First-principles data

Cu3In3Pb2Sn (space group P3m1)
functional: r2SCAN meta-GGA
cell volume per atom: 22.4 A^3/atom

KNaGa2Te4 (space group C2/c)
functional: HSE06 hybrid DFT
calculated band gap E_g: 1.89 eV

Ca4Mg2OsO4 (space group I4/mmm, tetragonal)
functional: r²SCAN+rVV10
cell volume per atom: 14.4 A^3/atom

TaCoGe (space group Pnma, orthorhombic)
functional: r2SCAN meta-GGA
mass density: 12.56 g cm⁻³
energy above the lowest-energy combination of other phases: 111 meV per atom
E_coh: 5.88 eV/atom
DOS(E_F): 0.22 per eV per atom

(10-11) CuTe surface (space group R-3m, rhombohedral)
functional: r²SCAN+D4
E_surf: 0.31 J/m²

CsInO2 (space group R-3m, rhombohedral)
functional: r2SCAN meta-GGA
E_form: -1.64 eV/atom

ZnBeS2 (space group R3m, rhombohedral)
functional: r²SCANh
calculated smallest valence-to-conduction band separation at the same k-point: 4.53 eV
mass density: 3.39 g cm⁻³
energy above the lowest-energy combination of other phases: 54 meV per atom

(211) Ta2FeCo3Al2 surface (space group Pn-3m, cubic)
functional: r2SCAN meta-GGA
E_surf: 2.99 J/m²

LiSc2Ti2N5 (space group P-1, triclinic)
functional: HSE06 (on a learned potential's structures, which DFT didn't relax again where its forces were small, with any size correction from that potential's own relaxations, and in HSE06's lattice)
copper interstitial migration energy along the most favorable pathway (HSE06): 3.07 eV

V2SiO4 (space group Imma, orthorhombic), neutral v_Si defect, Si-rich
functional: r2SCAN meta-GGA
energy of formation: 2.43 eV

Ni2Pt3 (space group P-1)
functional: r2SCAN meta-GGA
mass density: 16.94 g cm⁻³
energy above the lowest-energy combination of other phases: 47 meV per atom
E_coh: 5.35 eV/atom
DOS(E_F): 0.75 per eV per atom

Hf2TiOs2Pd2 (space group I4/mmm, tetragonal)
functional: GGA-PBEsol
shear modulus: 88 GPa
E: 233 GPa

La2MnO4 (space group I4/mmm, tetragonal)
functional: r2SCAN meta-GGA
remark: the magnetic order is undecided
magnetic moment per atom: 0.66 μ_B/atom

AlZr12Sn2RuO32 (space group Fmm2, orthorhombic)
functional: r2SCAN meta-GGA
K_0: 176 GPa

TiV2AlB4 (space group P63/mmc), (0001) surface
functional: r2SCAN meta-GGA
E_surf: 2.59 J/m²

Sr3Ca2As2Te2 (space group R-3m, rhombohedral)
functional: r²SCAN+rVV10
magnetic moment per atom: 0.00 μ_B/atom

Ta4PtC3 (space group P63/mmc)
functional: r2SCAN meta-GGA
E_form: -0.69 eV/atom

BaZnAlF7 (space group C2/c, monoclinic), ion: Mn2+
functional: r²SCAN+U, scaled to measurement
Mn²⁺ luminescence energy from r2SCAN+U: 2.28 eV

HfSn2O4 (space group P42/mbc, tetragonal)
functional: r²SCAN+rVV10
cell volume per atom: 16.9 A^3/atom

Zn19SnTe20 (space group P-4, tetragonal), no spin
functional: r²SCAN+rVV10
E_form: -0.48 eV/atom

NaAg2Mg2Ga3S8 (space group P2)
functional: derived from HSE06, and from the study of doping limits (r²SCAN, against HSE06's band edges)
doping-limit window width: 0.62 eV

Rb4Ta5W10N20 (space group Amm2)
functional: r²SCAN+rVV10
mass density: 12.03 g cm⁻³
energy above the lowest-energy combination of other phases: 32 meV per atom
E_coh: 6.57 eV/atom
DOS(E_F): 0.09 per eV per atom

Pd6TlBi11 (space group Cm, monoclinic)
functional: r2SCAN meta-GGA
mass density: 11.31 g cm⁻³
energy above the lowest-energy combination of other phases: 24 meV per atom
E_coh: 3.07 eV/atom
DOS(E_F): 0.43 per eV per atom

Al16P8I13Br11 (space group P1, triclinic), Te_I defect
functional: the study of a defect (r²SCAN, along one configuration coordinate)
full width at half maximum of the defect emission at room temperature: 0.35 eV
Huang–Rhys parameter S of the defect center: 11.0

RhZn2Ga (space group Cmme), (110) surface
functional: r²SCAN+rVV10
E_surf: 1.44 J/m²

Ta2W2O11 (space group C2, monoclinic)
functional: r²SCAN+rVV10
mass density: 6.86 g cm⁻³
E_coh: 6.94 eV/atom

(110) AlTiSbO6 surface (space group P42nm, tetragonal)
functional: r2SCAN meta-GGA
E_surf: 1.11 J/m²

SiO2 (space group I-42d)
functional: r2SCAN meta-GGA
calculated smallest valence-to-conduction band separation at the same k-point: 6.55 eV
expt.: SiO2 (P42/mnm): optical gap 8.75 eV (single crystal, 290 K, optical absorption threshold)

LuAG (Lu3Al5O12), ion: Li, by: interstitial, directions: 1
functional: a search for hops corrected in HSE06 (with a learned potential, which alone relaxed some or all structures)
lithium interstitial migration energy along the most favorable pathway (HSE06): 0.25 eV

chalcopyrite MgSnP2, Li_Mg defect
functional: the study of a defect (r²SCAN, against HSE06's band edges)
defect formation energy (DFE) with E_F at the center of the band gap, under defect-favoring growth conditions: 0.76 eV

trirutile Al2TeO6, Cu_i defect
functional: r²SCAN, against HSE06's band edges
defect donor level below the conduction band edge: 0.57 eV
acceptor charge transition level referenced to the VBM: 3.66 eV
distance of the deepest charge transition level from the closer band edge: 2.03 eV

Zr2Co3Al (space group P63/mmc, hexagonal)
functional: r2SCAN meta-GGA
mass density: 7.37 g cm⁻³
energy above the lowest-energy combination of other phases: 117 meV per atom
E_coh: 5.19 eV/atom
DOS(E_F): 0.75 per eV per atom